As measured, bulk SiO2 (P42/mnm) has an optical gap of 8.75 eV (single crystal, 290 K, optical absorption threshold). HSE06@PBE predicts that the (001) surface of α-cristobalite SiO2 (space group P41212) (7.0 Å film) has a calculated minimum direct band gap of 5.441 eV. r2SCAN+D3(BJ) gives Al4PAs3 (space group Cm) an atomic volume of 22 Å³ per atom. rev-vdW-DF2 gives a two-dimensional crystal of boron nitride (space group P-6m2) (4 layers) a cleavage energy Ecl of 0.4 J/m^2. DFT (LDA) gives a (11-20) slab of WC-type molybdenum monocarbide (7.3 Å film) (remark: doubtful: it includes the strain energy of another functional's geometry) an E_surf of 3.8 J/m^2. DFT (LDA) gives HgAg2SiTe4 (space group I-42m) a cell length a of 6.203 Å, a lattice parameter c of 12.24 Å, a crystal density of 6.735 g/cm^3, a mean nearest-neighbor separation of 2.603 Å and a mean interatomic distance between silver and its 4 nearest neighbouring atoms of 2.681 Å. DFT-PBE gives a (110) slab of B2 FeAl (8.0 Å film) a near-Fermi-level density of states (DOS, window half-width ≈ 0.2 eV) of 0.927 states/eV per atom, a spin polarisation near the Fermi level of -56.47 % and a largest on-site spin moment of 2.043 μ_B. DFT-PBE predicts that SnZrSi2O8 (space group Cm) has a mean interatomic distance between silicon and its 4 nearest neighbouring atoms of 1.630 Å and a mean interatomic distance between tin and its 4 nearest neighbouring atoms of 1.941 Å. DFT-HSE06 predicts that a neutral O-site vacancy (4-fold site) in a sheet of HAlO2 (32-atom cell) has a calculated largest eigenvalue gap in the neighborhood of the Fermi level of 3.034 eV and a calculated highest occupied to lowest unoccupied eigenvalue gap of 2.775 eV. DFT (LDA) predicts that nickel monoarsenide (space group Cm) has a near-Fermi-level density of states (DOS, window half-width ≈ 0.4 eV) of 0.549 states/eV per atom. DFT (LDA) gives a (010) slab of orthorhombic dinickel germanide (7.6 Å film) (remark: doubtful: it includes the strain energy of another functional's geometry) an E_surf of 2.0 J/m^2. DFT-r2SCAN gives a neutral H interstitial in TaW2 (space group Fmmm) (36-atom cell) a greatest distance moved by any host atom of 0.056 Å. PBE+D3 predicts that a two-dimensional crystal of AsSbSTe2 (under +1.6% of biaxial strain in its plane) (remark: doubtful) has an ionization potential (IP) of 5.8 eV. r2SCAN+D3(BJ) predicts that a sheet of monoclinic GeP (space group C2/m) (1 layer) has an ionization potential (IP) of 5.9 eV. When Bi2Te3 (R-3m) is measured, the electron affinity is 5.2 eV. HSE06@PBE predicts that a sheet of Bi2Te3 (space group R-3m) (3 layers) has an electron affinity of 4.3 eV. DFT-PBE gives rutile-type ruthenium oxide a near-Fermi-level density of states (DOS, window half-width ≈ 0.2 eV) of 0.564 states/eV per atom. DFT (LDA) gives SnPbCs2Cl6 (space group P4/mmm) an effective mass of electrons of 0.20 m₀.